Computed values

- CaGaPdSr in Amm2: PBEsol volume 26.7 Å³ per atom
- CoTa<sub>3</sub>W<sub>2</sub> in P4/mmm: SOGGA volume 15.6 Å³ per atom
- CuGaY<sub>2</sub> in Fm-3m: OFR2 volume 21.4 Å³ per atom
- AuLaS<sub>2</sub> in P2<sub>1</sub>/m, +2.4% axial strain in the [100] direction: PET-OMat-S (machine-learned potential) (remark: doubtful) volume 31.9 Å³ per atom
- LaIrCuZn in R3m: HSE06 volume 20.1 Å³ per atom
- scheelite-type YVO4 in I41/a: r²SCAN volume 11.8 Å³ per atom [experimental value: YVO4 (I41/amd): volume = 13.28 Å³/atom (diffraction)]
- Ba<sub>3</sub>FGaO<sub>4</sub> in I4/mcm: r²SCAN volume 17.0 Å³ per atom
- Al<sub>3</sub>AsIn<sub>3</sub>P<sub>5</sub> in Cm: HSE06 volume 23.4 Å³ per atom
- Ba<sub>2</sub>BiO<sub>6</sub>Os in R-3, +1.5% axial strain in the [1-100] direction: PBEsol (remark: not the ground state) volume 15.2 Å³ per atom
- Co<sub>2</sub>NiP<sub>6</sub>Si<sub>3</sub> in C2: BEEF-vdW volume 17.0 Å³ per atom
- cubic KO<sub>3</sub>Ta: HSE06 volume 12.7 Å³ per atom [experimental value: volume = 12.69 Å³/atom (298 K, diffraction)]
- OTa<sub>6</sub> in C2/m: MACE-MPA-0 (machine-learned potential) volume 16.7 Å³ per atom
- MgNbZn<sub>2</sub> in Fm-3m: HSE12 volume 16.3 Å³ per atom
- CaRaBaSO6 in F-43m: PBEsol volume 13.0 Å³ per atom
- SrYZn<sub>4</sub> in Immm: PBEsol volume 21.4 Å³ per atom
- ordered Hf<sub>0.5</sub>Ti<sub>1.5</sub>Ge in I4mm: optB88-vdW volume 17.2 Å³ per atom
- MgZn2SeTe2 in P3m1: PET-OMat-S+D3(BJ) (machine-learned potential) volume 27.7 Å³ per atom
- AlCTa<sub>2</sub> MAX phase, ε<sub>biax</sub> = -1.2% in the (10-10) plane: HSE06 volume 14.0 Å³ per atom
- ordered HgSe<sub>0.25</sub>Te<sub>0.75</sub> in Pmm2: r²SCAN volume 33.9 Å³ per atom
- body-centered cubic Mo, +0.5% axial strain in the [110] direction: LDA volume 15.1 Å³ per atom [experimental value: unstrained Mo (Im-3m): volume = 15.59 Å³/atom (diffraction)]
- rock-salt HfN in Fm-3m, -1.2% uniaxial strain along [111]: PBEsol volume 11.3 Å³ per atom [experimental value: unstrained HfN (Fm-3m): volume = 11.53 Å³/atom (diffraction)]
- MgZn4SeTe4 in R3m, at 1 GPa: r²SCAN volume 27.8 Å³ per atom
- ZrTe in P4/nmm, -1.2% biaxial strain in the (001) plane: optB88-vdW volume 26.3 Å³ per atom [experimental value: unstrained ZrTe (P-6m2): volume = 23.68 Å³/atom (diffraction)]
- L12 YAl3 in Pm-3m: vdW-DF3-opt2 volume 19.1 Å³ per atom